{"compound": "Na2GeVO5", "space_group": "P4/nmm", "method": "r²SCAN+U", "remark": "the magnetic order is undecided", "highest magnetic moment on any atom [Bohr magnetons]": 0.72, "magnetization [T]": 0.00, "lowest energy among non-FM spin configurations, referenced to FM [meV per magnetic atom]": 0.0}
{"compound": "Gd2Co3Ga", "space_group": "R-3m", "method": "r2SCAN", "cell volume per atom [Å3/atom]": 16.1}
{"compound": "KRuO3", "space_group": "Pm-3m", "method": "r2SCAN", "magnetic moment [μB/atom]": 0.00}
{"compound": "CaB2O4", "space_group": "C2", "method": "r2SCAN", "cell volume per atom [Å3/atom]": 9.0, "lab value": "CaB2O4 (Pccn): volume 10.35 Å³/atom (diffraction)"}
{"compound": "Na7Mn2Cl8F3", "space_group": "R-3m", "method": "r²SCAN+U", "mass per unit volume [g/cm3]": 2.49}
{"compound": "OsSbAs", "space_group": "P21/c", "method": "HSE06", "calculated smallest direct gap [eV]": 1.24}
{"compound": "Cs2PdSb2", "space_group": "Cmcm", "method": "HSEsol", "calculated VBM–CBM gap [eV]": 1.26}
{"compound": "AgAl2Te3I", "space_group": "Cm", "method": "r²SCAN+rVV10", "cell volume per atom [Å3/atom]": 32.8}
{"compound": "PrPd2Bi2", "space_group": "P4/nmm", "method": "r2SCAN", "mass per unit volume [g/cm3]": 10.38, "decomposition energy ΔEd (compound minus competing phases) [meV atom⁻¹]": 117, "DOS(EF) [per eV per atom]": 0.42}
{"compound": "Cs2S2", "space_group": "P-62m", "method": "r²SCAN+rVV10", "mass per unit volume [g/cm3]": 3.54, "decomposition energy ΔEd (compound minus competing phases) [meV atom⁻¹]": 13, "energy of cohesion [eV per atom]": 3.08, "lab value": "Cs2S2 (Immm): density 3.83 g/cm³"}
{"compound": "BiAuOSe", "space_group": "Cmme", "method": "HSE06+D3", "calculated VBM–CBM gap [eV]": 0.26}
{"compound": "Pb2YF7", "space_group": "C2/c", "method": "r²SCANh", "magnetic moment [μB/atom]": 0.00}